First-principles data

When CaV2O(PO4)2 [Pnma] is calculated with Boltzmann equation in r2SCAN+U, the off-diagonal share of the phonon thermal conductivity at 300 K in an r2SCAN+U BTE calculation is 35.33 % and the mean relative phonon linewidth at 300 K (r2SCAN+U) is 3.6 %.
When Cr$_{2}$Ta$_{2}$O$_{11}$ [R-3m] (gap: G0W0, wavelength: 193, thickness: 500) is calculated with r2SCAN with independent particles and G0W0's gap, where absorption reaches 1 per μm, the absorption onset (α = 1 μm⁻¹) is 3.77 eV.
When Ca3CdO4 [Pmmn] is calculated with r2SCAN+rVV10, the K$_{0}$ is 101 GPa.
When CuCdGaS$_{3}$ [Cc] (temperature: 600, bands: hse06, carriers: holes, doping: 19) is calculated with strained cells' levels (r2SCAN, without spin-orbit coupling), the hole deformation potential is 1.1 eV.
We ran r²SCAN on CaRhIn$_{4}$ [Pmma] and found that its magnetic moment is 0.00 Bohr magnetons per atom.
When a Pd$_{5}$Al$_{6}$(123) slab [Immm] is calculated with r²SCAN, the electron work function is 4.77 eV.
We ran GGA-PBEsol on NaB$_{6}$ [Pm-3m] and found that its density is 2.04 g/cm³, its decomposition energy (negative if stable) is 74 meV/atom and its DOS at the Fermi level is 0.18 per eV per atom. Experiment gives NaB6 (phase not stated) a density of 2.12 g/cm³ (300 K, pycnometric).
We ran HSE on NiAsO$_{4}$ [I4$_{1}$md] and found that its cutoff MFP giving half of the total lattice thermal conductivity at 300 K by the BTE with the HSE06 hybrid functional is 23.7 nm, its 4-phonon scattering normalised by total scattering for heat-transporting modes at 300 K (phonon Boltzmann equation, HSE06 hybrid DFT) is 10.5 % and its relative increase in HSE06 κ$_{ph}$ at T = 300 K with all elements monoisotopic is 1.14 %.
When Ca3Mn2O7 [Cmc21] is calculated with HSE (remark: without scattering by spins), the phonon thermal conductivity along a at 300 K from the BTE with HSE06 force constants is 4.21 W m⁻¹ K⁻¹, the HSE06 phonon thermal conductivity in the b direction at 300 K from Boltzmann transport theory is 4.65 W m⁻¹ K⁻¹, the κ$_{L}$,c (300 K, BTE, HSE06) is 5.09 W m⁻¹ K⁻¹, the average isotopically pure lattice thermal conductivity at 300 K (BTE, HSE06) is 4.66 W m⁻¹ K⁻¹ and the κ$_{L}$ along the highest-κ$_{L}$ direction (BTE, HSE06, 300 K) is 5.09 W m⁻¹ K⁻¹.
We ran r²SCAN on Zr2Te3 [R-3] and found that its atomic volume is 28.9 A^3/atom.
We ran HSE on CaAu$_{2}$O$_{4}$ [I4$_{1}$/amd] and found that its phonon thermal conductivity along a at 300 K from the BTE with HSE06 force constants is 14.54 W m⁻¹ K⁻¹, its HSE06 phonon thermal conductivity in the b direction at 300 K from Boltzmann transport theory is 14.54 W m⁻¹ K⁻¹, its κ$_{L}$,c (300 K, BTE, HSE06) is 1.11 W m⁻¹ K⁻¹, its cutoff MFP giving half of the total lattice thermal conductivity at 300 K by the BTE with the HSE06 hybrid functional is 29.9 nm, its average isotopically pure lattice thermal conductivity at 300 K (BTE, HSE06) is 10.08 W m⁻¹ K⁻¹ and its 4-phonon scattering normalised by total scattering for heat-transporting modes at 300 K (phonon Boltzmann equation, HSE06 hybrid DFT) is 11.5 %.
We ran AMSET (on r2SCAN's bands) on Hg$_{3}$ZrS$_{2}$Cl$_{6}$ [P2$_{1}$/c] and found that its μ$_{e}$ in the photodiode is 2.9 cm² V⁻¹ s⁻¹ and its photodiode hole mobility μ$_{h}$ is 0.8 cm² V⁻¹ s⁻¹.
When Ag2MnSnS4 [I-4] is calculated with r²SCAN, the density is 4.55 g/cm³, the decomposition energy (negative if stable) is -4 meV/atom and the cohesive energy is 3.54 eV/atom. As measured, Ag2MnSnS4 (agmantinite, orthorhombic, Pmn21) has a density of 4.574 g/cm³ (natural mineral, from X-ray cell).
When an Ag$_{2}$HgSiTeSe$_{3}$(001) slab [Cm] is calculated with r2SCAN+rVV10 (remark: may be polar), the E$_{surf}$ is 0.85 J/m2.
We ran r²SCAN on manganese distannide (MnSn$_{2}$) [I4/mcm] and found that its modulus of elasticity in shear is 41 GPa and its elastic modulus is 99 GPa.
We ran r²SCAN on Sr$_{2}$CaTeO$_{6}$ [P2$_{1}$/c] and found that its optical dielectric constant calculated with r2SCAN is 3.44.
We ran Boltzmann equation in the hybrid HSE06 on Sr2PbO4-type cadmium orthostannate and found that its off-diagonal share of the lattice thermal conductivity at 300 K in an HSE06 BTE calculation is 7.78 %, its κ$_{L}$,max/κ$_{L}$,min (HSE06, 300 K) is 1.93, its phonon thermal conductivity κ$_{ph}$ at 300 K in the direction of poorest heat conduction, calculated with HSE06 is 4.18 W m⁻¹ K⁻¹, its mean phonon Γ/ω (HSE06, 300 K) is 3.3 % and its orientationally averaged κ$_{ph}$ at T = 300 K from the BTE with HSE06 force constants is 5.80 W m⁻¹ K⁻¹.
We ran r²SCAN on orthorhombic lanthanum rhodate (no spin) and found that its atomic volume is 12.5 A^3/atom. When LaRhO3 (Pnma) is measured, the volume is 12.43 Å³/atom (294 K, diffraction).
We ran the Boltzmann equation for a metal (r2SCAN, scaled by Ziman's formula, with PBEsol's spin-orbit correction) on α-thorium (spin-orbit: if heavy) and found that its resistivity due to phonon scattering at 77 K, calculated with Ziman's formula is 3.08 μΩ cm.
We ran AMSET (on HSE06's bands) on BaLuAgSe3 [Cmcm] and found that its μ$_{e}$ in the photodiode is 20.4 cm² V⁻¹ s⁻¹ and its photodiode hole mobility μ$_{h}$ is 23.3 cm² V⁻¹ s⁻¹.
We ran r2SCAN's bands fitted to HSE06's (with spin-orbit coupling) on Al$_{2}$SiTe [I-42d] and found that its electronic band gap used (HSE06 hybrid functional, spin-orbit effects included) is 1.47 eV.
We ran r²SCAN on ZrTi$_{2}$PdO [I4/mcm] and found that its E$_{f}$ is -1.45 eV/atom.
When FeZrSbO6 [P21/c] is calculated with r²SCAN, the modulus of elasticity in shear is 68 GPa and the elastic modulus is 174 GPa.
We ran strained cells' levels (r2SCAN, without spin-orbit coupling) on MgAg2SiTe4 [I-4, No. 82] and found that its electron DP constant is 3.3 eV.